Calculations on Zn2SiO4 in I-42d (-1% uniaxial strain along [001]) with PBEsol yield an a-axis lattice constant of 7.062 Å, a c of 6.373 Å, a mass per unit volume of 4.657 g/cm3, a mean nearest-neighbour distance of 1.736 Å, a smallest first-neighbour distance of zinc of 1.959 Å and a distance from Zn to its farthest first-shell neighbor of 1.963 Å. Measurements on unstrained Zn2SiO4 (I-42d) find a = 7.007, c = 6.464 Å (diffraction structure refinement). Measurements on unstrained Zn2SiO4 (willemite, R-3) find a density of 4 g/cm³ (specific gravity of mineral).

With HSE06, we obtain for Au2Ag6Bi in Immm (+2.25% shear strain between [100] and [001]) (remark: doubtful) a N(E) within ~0.2 eV of E_F of 0.219 states/eV per atom.

With GW (G₀W₀@HSE06), we obtain for Y2ScAlO6 in C2/m a calculated smallest direct gap of 6.526 eV.

With PBEsol+D3, we obtain for LaAlS3 in R-3c a calculated smallest direct gap of 1.258 eV.

Calculations on KNaZn3O4 in Cm (+0.75% biaxial strain in the (001) plane) with MACE-MPA-0 (machine-learned potential) yield a volume of 14.2 Å³ per atom.

With PBEsol, we obtain for SnCd3Se4 in I4/mmm (-3% biaxial strain in the (001) plane, other dimensions held) a N(E) within ~0.2 eV of E_F of 0.189 states/eV per atom, an E_strain of 24.14 meV/atom and a half-trace of the in-plane stress tensor (compression negative) of -5.854 GPa.

Calculations on V2Co4PtGeSi4 in I4mm (at 10 GPa) with PET-OMat-S (machine-learned potential) yield a volume of 11.5 Å³ per atom.

With PBEsol, we obtain for Zn2Gd in Fd-3m a volume of 18.5 Å³ per atom.

Calculations on ZnTiH6 in R-3m with PET-MAD-S 1.6 (machine-learned potential) yield a lowest optical-branch frequency at the BZ center (negative for an imaginary mode) of -649.5 cm-1.

With r2SCAN, we obtain for TiAg3 in P4/nmm a N(E) within ~0.2 eV of E_F of 0.324 states/eV per atom.

With rev-vdW-DF2, we obtain for Cu3Au-type HfPt3 a compression modulus of 247 GPa.

Calculations on BaZnPb2 in I4/mmm (+0.5% uniaxial strain along [110]) with r2SCAN yield a volume of 30.1 Å³ per atom.

With SCAN+rVV10, we obtain for Sc3As2Se in P63/mmc a N(E) within ~0.4 eV of E_F of 0.311 states/eV per atom.

Calculations on AgRu2Al3In in Amm2 (+1.2% biaxial strain in the (001) plane) with PET-OMat-S (machine-learned potential) yield an E_strain of 2.366 meV/atom and a half-trace of the in-plane stress tensor (compression negative) of 1.976 GPa.

With PET-OMAD-S (machine-learned potential), we obtain for CaPbTe2 in P4/mmm a formation enthalpy of -1.01 eV per atom.

With r2SCAN+rVV10, we obtain for Au2CuGe4 in R-3m a N(E) within ~0.2 eV of E_F of 0.377 states/eV per atom.

With GAM, we obtain for Cu2CdGeSe2Te2 in C2 (-1.6% biaxial strain in the (010) plane) a volume of 28.1 Å³ per atom.

With PBEsol, we obtain for LiNbO3-type lithium metatantalate (+1% uniaxial strain along [1-100]) (remark: doubtful) a hole effective mass m_h* harmonically averaged over directions of 2.213 mₑ.

Calculations on Ti2N2Te in P-3m1 with r2SCAN yield a calculated energy gap of 0.00 eV.

Calculations on HgZn2S2Se in R3m with HSE06 yield a formation enthalpy of -0.65 eV per atom.

Calculations on RhRu6 in R-3m with PBEsol yield a formation enthalpy of 0.09 eV per atom.

Calculations on Ta2Mo4C3 in C2/m with r2SCAN yield a N(E) within ~0.2 eV of E_F of 0.425 states/eV per atom.

With PBEsol, we obtain for Ti6Co5Ir in Immm (+2% uniaxial strain along [010], other dimensions held) a N(E) within ~0.4 eV of E_F of 1.072 states/eV per atom, a spin polarization around the Fermi energy of 17.74 %, a highest spin moment of any atom of 1.007 μB, an E_strain of 4.297 meV/atom and a σ (uniaxial, tension positive) of 5.113 GPa.

With r2SCAN, we obtain for Ba2BiPO6 in Fm-3m (remark: without LO-TO splitting) a highest-frequency Γ mode without LO–TO splitting of 740 cm-1.